KAuC2 in P4/mmm, tetragonal by PBEsol+D3(BJ) → cell volume per atom 21.9 Å³ per atom
BaGe2 in P-3m1, trigonal by PBEsol → cell volume per atom 26.9 Å³ per atom; vs observed: BaGe2 (I41/amd): volume 27.76 Å³/atom (diffraction)